CdSnSi2O6 (C2/c) by GGA-PBEsol (remark: without LO-TO splitting) -> highest-frequency Γ mode without LO–TO splitting 993 1/cm
ordered PbSe0.5Te0.5 (P3m1, No. 156) by LDA -> lowest q = 0 optical phonon frequency ν_opt (minus sign if imaginary) 29.67 1/cm
HfWCoSi2 (I-4m2, No. 119) by PET-OMat-S (machine-learned potential) -> lowest q = 0 optical phonon frequency ν_opt (minus sign if imaginary) 73.93 1/cm
CoNiSn2 (P-3m1) by GGA-PBE -> lowest q = 0 optical phonon frequency ν_opt (minus sign if imaginary) 133.4 1/cm
Heusler VFe2Al, -2% isotropic strain within the (110) plane by GGA-PBE -> density ρ 6.925 g/cm3, mean NN distance 2.425 Å, minimum first-shell coordination distance d_min of Fe 2.423 Å, longest center-to-vertex distance in the Fe coordination polyhedron 2.484 Å, perpendicular strain ε⊥ along the (110) normal 1.252 %
Cd2ZnSe3 (I-4m2, No. 119) by GGA-PBE -> average electron effective mass 0.06 mₑ
Mg2CdZn3O6 (Pmmm, No. 47) by r²SCAN -> longest center-to-vertex distance in the O coordination polyhedron 2.303 Å
CsInHf2O6 (P4/mmm, No. 123) by HSE06@PBE -> theoretical Eg^dir 1.673 eV
aluminium nitride (AlN), [0001] axis strained uniaxially by +0.5% by GW (G0W0@LDA) -> theoretical energy band gap 5.85 eV [measured: unstrained AlN (wurtzite, P63mc): band gap 6.2 eV (298 K)]
ordered Hf0.5Zr0.5NBr, isolated sheet by LDA -> mean NN distance 2.352 Å, vertical distance between the top and bottom atoms 6.457 Å, lattice parameter along the a axis 3.577 Å, mean bond length between the Br site and its 12 nearest neighbours 3.284 Å
ordered Hf0.5Zr0.5O2 (I4_1/a, No. 88), [001] axis strained uniaxially by +2.4% by PET-OMat-S (machine-learned potential) -> strain energy 4.792 meV atom⁻¹, applied uniaxial stress (σ > 0 for tension) 5.322 GPa
ordered TiMoSe0.5Te3.5 (P3m1, No. 156), -2.4% isotropic strain within the (0001) plane by rev-vdW-DF2 -> volume 25.1 A^3/atom
SrHfBi2Sb4 (P4/mmm, No. 123), +3% (001) biaxial strain, out-of-plane dimension fixed by GGA-PBE (remark: doubtful: it includes the strain energy of another functional's geometry) -> strain energy -11.71 meV atom⁻¹
HfSnO4 (P-4m2, No. 115) by GGA-PBE -> average electron effective mass 0.28 mₑ
HfMn2Pd9 (R-3m, No. 166) by GGA-PBE -> magnetic moment per atom 0.00 μ_B/atom
BiSbSe2Te, isolated sheet by HSE06@PBE -> electron affinity 4.65 eV
ordered Ca0.5Sr0.5HfO3 (Pmm2, No. 25) by MACE-MPA-0 (machine-learned potential) -> lowest q = 0 optical phonon frequency ν_opt (minus sign if imaginary) 65.68 1/cm
Ga5AlN5Sb (Cm, No. 8) by GGA-PBEsol -> volume 14.1 A^3/atom
ZrMoN2 (P-3m1, No. 164), [0001] axis strained uniaxially by +2% by GGA-PBEsol -> mean lateral strain ε_lat -0.505 %
ordered MgSn0.5Si0.5O3 (R3, No. 146) by RPBE -> theoretical Eg^dir 3.596 eV
TaVC2 (P6_3mc, No. 186), under 5 GPa pressure by PET-OMAD-S (machine-learned potential) -> volume 11.7 A^3/atom
HfSi3C4 (P3m1, No. 156) by PET-OMAD-S (machine-learned potential) -> lowest q = 0 optical phonon frequency ν_opt (minus sign if imaginary) -53.12 1/cm
K2CuBiI6 (Fm-3m, No. 225) by r²SCAN+D3(BJ) -> average electron effective mass 0.21 mₑ
Sr2Co2O5 (P4/mmm, No. 123), magnetic moments reversed on every other (100) plane by GGA-PBE -> density of states within about 0.2 eV of the Fermi energy 0.848 states/eV per atom, DOS spin polarization near EF 27.34 %, maximum atom-resolved spin moment 2.059 μB, relative energy (reference: run with ferromagnetic initial moments) 174.4 meV per Co atom [measured: SrCoO2.5 (Ima2): ordered moment 3.12 μB (for Co, give or take 0.13, the larger of two, on the octahedral site, at 10 K, by neutron diffraction, on a powder)]